Calculated properties

[HSEsol] Zn4FeMn in P4/mmm: calculated band gap = 0.00 eV
[sX-LDA] Ga2SeTe2 in Cc, -1% biaxial strain in the (010) plane: calculated band gap = 1.63 eV; vs measured: unstrained Ga2SeTe2 (defect zincblende with ordered vacancy planes, F-43m): band gap 1.22 eV (optical transmission and reflectance)
[GW (G0W0@HSE06)] ordered RbNa0.5Li0.5S in P-4m2: calculated band gap = 4.78 eV
[HSE06] hexagonal diamond Sn in P63/mmc, -0.5% biaxial strain in the (0001) plane: calculated band gap = 0.00 eV; vs measured: unstrained Sn (α (gray tin)): band gap 0.0 eV
[PBEsol] Mg2Sc3Ag in P4/mmm: calculated band gap = 0.00 eV
[r2SCAN0] AlIn2As2Sb in I-4m2, at 6 gigapascals: calculated band gap = 2.11 eV
[LDA] ordered Cd0.5Hg0.5S0.25Te0.75 in R3m: calculated band gap = 0.00 eV
[HISS] Sn2AsS in R-3m: calculated band gap = 0.00 eV
[HISS] NaAg2InCl6 in R3, -4.5% biaxial strain in the (0001) plane: calculated band gap = 3.88 eV
[HSE06] Cu4RbS3 in P4/mmm, in the unit cell of KCu4S3: calculated band gap = 0.00 eV
[HSE06] ordered MgS0.5Se0.5 in R-3m, -2% biaxial strain parallel to (0001): calculated band gap = 2.78 eV
[HSE06] Al7As4Sb3 in R3m: calculated band gap = 1.24 eV; vs measured: Al7As4Sb3 (alloy, F-43m): band gap 1.64 eV (film, photocurrent spectrum)
[r2SCAN+D3(BJ)] HfZrTiS6 in P3m1, +0.75% uniaxial strain along [11-20] (remark: doubtful): calculated band gap = 0.63 eV
[PBEsol] Ni4CaAsP2 in P4/mmm: calculated band gap = 0.00 eV
[HSE06] antifluorite Li2O, +1% [001] uniaxial strain: calculated band gap = 6.56 eV; vs measured: unstrained Li2O (Fm-3m): band gap 8.0 eV (single crystal)
[DD-RSH-CAM] ordered Mg0.25Cd0.75Se0.25Te0.75 in Pmm2: calculated band gap = 2.09 eV